[HISS] HfPtAl in P6₃/mmc, hexagonal (remark: without LO-TO splitting): top zone-centre optical mode = 373 1/cm
[PBEsol] Ba3Sc4O9 in R-3 (remark: without LO-TO splitting): top zone-centre optical mode = 717 1/cm
[LDA] WMoRu₂ in Pmmm, orthorhombic (remark: without LO-TO splitting): top zone-centre optical mode = 233 1/cm
[MACE-MPA-0 (machine-learned potential)] cubic indium monophosphide in F4̄3m, cubic, shear strain of +3.6% between the [001] and [110] directions (remark: without LO-TO splitting): top zone-centre optical mode = 287 1/cm; vs experiment: InP (F-43m): highest zone-centre phonon 304 cm⁻¹ (at room temperature, by Raman scattering, on a single crystal)
[SevenNet-0 (machine-learned potential)] PbSe2 in Pa-3, -1.2% biaxial strain in the (111) plane (remark: without LO-TO splitting): top zone-centre optical mode = 230 1/cm
[PBEsol] silicon ditelluride (SiTe₂) in Fd3̄m, cubic (remark: without LO-TO splitting): top zone-centre optical mode = 287 1/cm
[r2SCAN] carbon dioxide (CO₂) in Ibam, orthorhombic (remark: without LO-TO splitting): top zone-centre optical mode = 1291 1/cm; vs experiment: CO2 (alpha-CO2 (cubic), Pa-3): highest zone-centre phonon 2344 cm⁻¹ (film, 65 K, infrared transmission spectroscopy)
[PBEsol] Sc3P2Se in Immm, on the lattice of Sc3As2Se (remark: without LO-TO splitting): top zone-centre optical mode = 308 1/cm